Y2RuO6 in P21/c, monoclinic by HSE06 → calculated energy band gap 1.2 eV
K2GeAs2 in Ibam, orthorhombic by HSE06 → calculated energy band gap 1.6 eV
MgSnAsP in Cc, monoclinic by G0W0 with spin-orbit coupling → calculated energy band gap 1.8 eV
BaV4O9 in P4/n, tetragonal by r2SCANh → calculated energy band gap 3.2 eV
PrNi2Sn2 in I4/mmm, tetragonal by r2SCAN (remark: 4f levels left out) → calculated energy band gap 0.0 eV
Ag2InGaTe2Se2 in C2, monoclinic by HSE06 → calculated energy band gap 1.1 eV
In2S5 in C2/m by HSE06 with spin-orbit coupling → calculated energy band gap 1.8 eV
ordered Mg0.2Cd0.8Se in P3m1, trigonal by HSE06 → calculated energy band gap 1.7 eV
pseudowollastonite-type barium germanate by HSE06 → calculated energy band gap 5.4 eV
ordered Sc1.5Al0.5N in P63/mmc, hexagonal by HSE06 → calculated energy band gap 0.0 eV
yttrium phosphate (YPO4) in P6422, hexagonal by HSE06 → calculated energy band gap 7.3 eV; vs measured: YPO4 (I41/amd): optical gap 8.55 eV (powder, 7 K, exciton peak in VUV luminescence excitation spectrum)
RbOH·H2O in Cmc21 by HSE06 → calculated energy band gap 6.1 eV